DFT results

formula & symmetry & system & lab value & functional & volume per atom [Å³ per atom] \\
\hline
CaPdRuGe2 & I-4m2 & - & - & PBEsol & 17.8 \\
Mg$_4$S$_7$Sn$_3$ & Imm2 & at 0.5 GPa & - & PET-OMat-S+D3(BJ) (machine-learned potential) & 20.1 \\
Hf2Pt2S3Se5 & P3m1 & at 8 GPa & - & rev-vdW-DF2 & 19.3 \\
Ba$_5$Bi$_2$O$_2$ & P4/mmm & - & - & r²SCAN & 34.4 \\
CdO$_6$Sc$_2$Sn & R3 & ε_[0001] = -1%, uniaxial & - & PBEsol & 12.2 \\
trigonal Se & P3121 & - & volume 26.10 Å³/atom (diffraction) & rev-vdW-DF2 & 25.2 \\
InMgRu & Amm2 & - & - & PET-MAD-S 1.6 (machine-learned potential) & 17.1 \\
Cr$_2$MoN$_5$Nb$_2$ & P1 & - & - & PBEsol & 9.6 \\